Computed values

CdHgS2 (P-4m2), +2% uniaxial strain along [110] by DFT (PBEsol) -> strain energy 0.789 meV atom⁻¹, σ (uniaxial, tension positive) 0.553 GPa
Zn7S5Se2 (I-4m2, tetragonal) by DFT (PBEsol) -> calculated VBM–CBM gap 1.72 eV
ordered W0.5Mo1.5N (C2/m, monoclinic), +2% (010) biaxial strain by DFT (r2SCAN) -> atomic volume 12.5 Å3/atom
GaAlS3 (gallium aluminum sulfide) (R-3, rhombohedral) by SevenNet-l3i5 (machine-learned potential) -> heat of formation -0.75 eV per atom
GaInAsN (I212121, orthorhombic) by DFT (PBEsol) -> mass per unit volume 6.181 g cm⁻³, average nearest-neighbour interatomic distance 2.160 Å, unit-cell parameter a 5.211 Å, cell parameter along the b axis 5.407 Å, unit cell dimension c 10.43 Å, average N-site bond length (4 nearest neighbors) 2.091 Å
tetradymite-type Sb2SeTe2 (R-3m), -0.8% biaxial strain in the (0001) plane by r2SCAN+D3(BJ) -> atomic volume 30.6 Å3/atom [experimental value: unstrained Sb2SeTe2 (R-3m): volume 30.32 Å³/atom (302 K, diffraction)]
Co3PtSi8 (cobalt platinum silicide) (Cmmm, orthorhombic) by DFT (PBEsol) -> electronic density of states near the Fermi level (within about 0.4 eV) 0.280 states/eV per atom
Ru2GaP (P21), -2% uniaxial strain along [001] by DFT (PBEsol) -> longest Ru bond length in the first coordination shell 2.504 Å, average transverse strain 0.739 %
Ba2LaNbO6 (barium lanthanum niobium oxide) (C2/m, monoclinic), -3.6% (001) biaxial strain by HSE06@PBE -> calculated min. direct gap 5.119 eV
ordered InTe0.5Se0.5 (R3m, rhombohedral) by optB88-vdW -> atomic volume 34.3 Å3/atom
ZrPtSe4 (zirconium platinum selenide), isolated sheet by DFT (PBE) -> VBM depth below vacuum 5.51 eV
InGaSe3 (indium gallium selenide) (P63/mmc, hexagonal) by DFT (r2SCAN) -> mass per unit volume 5.615 g cm⁻³, average nearest-neighbour interatomic distance 2.598 Å, unit-cell parameter a 4.187 Å, unit cell dimension c 16.42 Å, first-shell ⟨d⟩ at the Se site 2.678 Å